Simulation summary

| Formula | Space group | Case | Functional | Remark | Result | observed |
|---|---|---|---|---|---|---|
| AgAlSeTe | Cc | - | DFT (PBE) | - | lattice parameter a 8.784 Å; lattice parameter b 8.790 Å; unit-cell parameter c 7.208 Å; mass density 5.030 g cm⁻³; mean nearest-neighbour (NN) spacing 2.554 Å; cell angle beta (conventional cell) 125.9 degrees | - |
| rhombohedral ordered Cd<sub>0.2</sub>Mg<sub>0.8</sub>Se<sub>0.2</sub>Te<sub>0.8</sub> | R-3m | - | DFT (PBEsol) | - | electronic density of states near the Fermi level (within about 0.4 eV) 0.137 states/eV per atom | - |
| Au | - | (001) film, about 10 Å thick, with Cu for the outermost Au | RPBE | - | calculated band gap E<sub>g</sub> 0.00 eV | - |
| tetragonal NiAl<sub>4</sub> | I4/m | (110)-oriented surface, 8.6 Å film | MACE-MPA-0 (machine-learned potential) | - | surface energy per unit area 0.54 J/m² | - |
| ordered CrOBr<sub>0.25</sub>Cl<sub>0.75</sub> | - | sheet | HSEsol | doubtful | electron affinity χ 4.06 eV | - |
| beta-GaSe | P63/mmc | neutral Ga-on-Se antisite, 32-atom cell | r2SCAN meta-GGA | doubtful: the moment doesn't fit the electron count, so bands are partly filled on this k-mesh | calculated highest occupied to lowest unoccupied eigenvalue gap 0.000 eV | - |
| trigonal ordered GaSe<sub>0.75</sub>S<sub>0.25</sub> | P3m1 | under -2.4% of biaxial strain in the (0001) plane | PBE+D3(BJ) | - | calculated maximum gap around the Fermi energy 1.391 eV; calculated highest occupied to lowest unoccupied eigenvalue gap 1.391 eV | - |
| monoclinic ZnSnAsP | Cc | - | r2SCAN+rVV10 | - | enthalpy of formation -0.25 eV/atom | - |
| rhombohedral Bi<sub>3</sub>SbI<sub>12</sub> | R3 | - | PBE+D3(BJ) | - | enthalpy of formation -0.77 eV/atom | - |
| rhombohedral WTi<sub>4</sub>C<sub>5</sub> | R-3m | P-for-C substitution (site 2 of 3), 6.67% P | DFT (PBEsol) | - | lattice parameter a 3.071 Å; unit-cell parameter c 37.72 Å; mean dopant–neighbour distance over the 6 closest atoms 2.316 Å; volumetric strain based on volume per atom 3.049 % | - |
| trigonal RhCo<sub>2</sub> | P-3m1 | (10-10)-oriented surface, 4.5 Å film | DFT (PBEsol) | - | mean nearest-neighbour (NN) spacing 2.418 Å; slab thickness between the outermost nuclei 2.871 Å; minimum nearest-neighbour distance 2.372 Å | - |
| monoclinic ordered YTa<sub>0.5</sub>Nb<sub>0.5</sub>O<sub>4</sub> | C2 | neutral missing Y atom (site 1 of 2), 24-atom cell | r2SCAN meta-GGA | - | calculated maximum gap around the Fermi energy 2.775 eV; calculated highest occupied to lowest unoccupied eigenvalue gap 0.000 eV | - |
| orthorhombic Fe<sub>2</sub>W<sub>2</sub>Ni | Cmmm | - | PET-OMat-S (machine-learned potential) | - | polycrystalline shear modulus in the Voigt-Reuss-Hill approximation 88.45 GPa; modulus of elasticity (Hill average) 235.2 GPa; highest zone-center phonon frequency of the computed cell 255.2 cm⁻¹; isotropic Poisson ratio (VRH) 0.330; speed of sound (longitudinal, polycrystalline) 4.984 km s⁻¹; transverse elastic wave velocity in the polycrystal 2.513 km s⁻¹ | - |
| SnF4 | I4/mmm | sheet, 4 layers | r2SCAN+rVV10 | - | ionisation energy 11.33 eV | - |
| InGa3P3Sb | P1 | - | DFT-LDA | doubtful: the gap is so narrow that the bands may be inverted | m<sub>e</sub>* 0.05 m_0 | - |
| Co2NiSi6 | Immm | - | DFT (PBEsol) | - | electronic density of states near the Fermi level (within about 0.2 eV) 0.212 states/eV per atom | - |
| orthorhombic ordered W<sub>0.5</sub>Mo<sub>0.5</sub>S<sub>2</sub> | Pmmn | sheet, 1 layer | r2SCAN+rVV10 | - | calculated band gap E<sub>g</sub> 1.85 eV | W0.5Mo0.5S2 (alloy, P63/mmc): optical gap 1.87 eV (1 layer, reflectance contrast at room temperature) |
| tetragonal KNaGa<sub>3</sub> | I4/mmm | - | PET-MAD-S 1.6 (machine-learned potential) | - | elastic tensor component C<sub>44</sub> 13.91 GPa; highest zone-center phonon frequency of the computed cell 301.0 cm⁻¹; isotropic Poisson ratio (VRH) 0.240 | - |
| MnP-type PdSn | - | - | r2SCAN meta-GGA | - | calculated band gap E<sub>g</sub> 0.00 eV | band gap 0 eV (B31, a metal, no gap) |
| trigonal VGaSb | P3<sub>1</sub>12 | (0001)-oriented surface, 11.6 Å film | DFT (PBEsol) | - | electronic density of states near the Fermi level (within about 0.2 eV) 0.810 states/eV per atom; spin polarisation in the vicinity of the Fermi level 3.65 %; maximum spin magnetic moment on a single atom 1.814 μB | - |
| monoclinic ordered Sn<sub>0.5</sub>Ge<sub>0.5</sub>Sb<sub>2</sub>Te<sub>4</sub> | P2/m | sheet, 1 layer | HSE06@PBE | - | calculated band gap E<sub>g</sub> 0.87 eV | - |
| tetragonal Al<sub>3</sub>Sb<sub>2</sub>P | I-4m2 | - | DFT (PBE) | - | lattice parameter a 4.234 Å; unit-cell parameter c 17.93 Å; mass density 3.671 g cm⁻³; mean nearest-neighbour (NN) spacing 2.563 Å; minimum nearest-neighbour distance 2.468 Å | - |
| trigonal ordered In<sub>0.5</sub>Ga<sub>0.5</sub>P | P3m1 | (11-20)-oriented surface, 8.1 Å film | DFT (PBEsol) | doubtful: it includes the strain energy of another functional's geometry | surface energy per unit area 0.61 J/m² | - |
| Ge5C | P3m1 | neutral H interstitial, 24-atom cell, C-rich | PET-OMAD-S (machine-learned potential) | - | E<sub>f</sub> -0.31 eV | - |